Computed values

Q: What does revPBE give for Au3Al2GaS6 in Cm (remark: doubtful)?
A: The DOS within ~0.4 eV of E_F is 0.345 states/eV per atom.

Task: estimate the PBE+D4 result for AlB₃N₄ in Imm2.
Answer: calculated direct band gap 2.772 eV

Task: estimate the PBE result for HfMoCo2Si2 in Pmc21 (-1.5% biaxial strain in the (001) plane).
Answer: average volume per atom 13.2 A^3/atom

Q: What does r2SCAN give for SnGeSi₂O₈ in P1 (+1.5% [001] uniaxial strain, lateral dimensions fixed)?
A: The calculated bandgap energy is 4.03 eV.

Q: What does PBEsol give for fluorite-type CoSi2 in Fm-3m (-2.25% biaxial strain in the (111) plane)?
A: The DOS within ~0.2 eV of E_F is 0.331 states/eV per atom, the mean Fermi speed is 7.591 10⁵ m/s, the strain energy per atom is 14.70 meV atom⁻¹ and the average in-plane normal stress (+ tensile, − compressive) is -8.237 GPa.

Measurements on NiGe (Pnma) find a volume of 13.40 Å³/atom (diffraction).
Task: estimate the MACE-MPA-0 (machine-learned potential) result for NiGe in F4̄3m.
Answer: average volume per atom 19.3 A^3/atom

In experiments on GaS (3-layer polytype, R3m), the band gap is 2.53 eV (nanostructure, optical).
Task: estimate the PBE0@PBE result for GaS in R3m.
Answer: calculated bandgap energy 2.88 eV

Q: What does rev-vdW-DF2 give for ordered GeS₀.₂₅Se₀.₇₅ in Pmc2₁ (-1% strain applied along the [100] axis)?
A: The average volume per atom is 22.8 A^3/atom.

Q: What does PBE give for ordered In₀.₂₅Ga₀.₇₅P in P3m1?
A: The average volume per atom is 22.2 A^3/atom.

Q: What does r2SCAN give for Zn2SSe in Pmn21?
A: The average volume per atom is 21.1 A^3/atom.

Task: estimate the PET-OMat-S (machine-learned potential) result for PtTi₆ZrSi₈ in Pm.
Answer: ΔE_f -0.69 eV atom⁻¹

Q: What does revPBE give for a 2D sheet of CrVCl₆?
A: The highest spin magnetic moment among all atomic sites is 2.728 μB.

Q: What does PBE+D3(BJ) give for VMoS₄ in P6̄m2 (+1% biaxial strain parallel to (0001))?
A: The unit-cell parameter a is 3.175 Å, the cell length c is 11.78 Å, the calculated density is 4.445 g cm⁻³, the nearest-neighbor distance averaged over all atoms is 2.377 Å, the minimum first-shell distance around V is 2.351 Å and the longest V bond length in the first coordination shell is 2.351 Å.

In experiments on CaF2 (Fm-3m), the band gap is 12.0 eV (298 K).
Task: estimate the HSEsol result for CaF₂ in P4₂/mnm.
Answer: calculated bandgap energy 8.95 eV

As measured, TaYO4 (P2/c) has a = 5.11, c = 5.292 Å (XRD, on the paper's own axes). As measured, TaYO4 (M' monoclinic, P2/c) has a density of 7.55 g/cm³ (lightly doped phosphor).
Q: What does PBE give for M'-type TaYO₄?
A: The unit-cell parameter a is 5.139 Å, the b-axis lattice constant is 5.526 Å, the cell length c is 5.327 Å, the calculated density is 7.376 g cm⁻³, the nearest-neighbor distance averaged over all atoms is 1.983 Å and the conventional unit cell angle β is 96.41 °.

Q: What does PBE+U give for Li14MnCoO9 in P3?
A: The highest spin magnetic moment among all atomic sites is 4.450 μB.

Q: What does r2SCAN give for LaY in R3m (-1.5% biaxial strain in the (0001) plane)?
A: The DOS within ~0.2 eV of E_F is 1.418 states/eV per atom, the strain energy per atom is 4.005 meV atom⁻¹ and the average in-plane normal stress (+ tensile, − compressive) is -1.222 GPa.

Q: What does PBE+D3(BJ) give for TiW2MoS8 in P3m1?
A: The DOS within ~0.4 eV of E_F is 0.134 states/eV per atom.

Experiment gives unstrained SiSe2 (Ibam) a volume of 28.25 Å³/atom (diffraction).
Q: What does LDA give for orthorhombic SiSe2 in Ibam (-0.5% biaxial strain in the (100) plane)?
A: The average volume per atom is 26.1 A^3/atom.

Task: estimate the r2SCAN result for diamond cubic Pb (remark: without LO-TO splitting).
Answer: maximum zone-center phonon frequency (no LO-TO splitting) 112 cm⁻¹

Task: estimate the PBEsol result for Ge4SSeTe2 in Pm.
Answer: minimum first-shell distance around Se 2.644 Å and longest Se bond length in the first coordination shell 3.133 Å

Task: estimate the PBE+U result for CrInZn₃O₆ in R3m.
Answer: unit-cell parameter a 3.345 Å and cell length c 42.18 Å

Q: What does RPBE give for Nb₄CNS₂ in P3̄m1?
A: The DOS within ~0.2 eV of E_F is 0.551 states/eV per atom.

Task: estimate the PET-OMat-S (machine-learned potential) result for Sn₂Ge₅Si₅ in P3m1.
Answer: average volume per atom 24.2 A^3/atom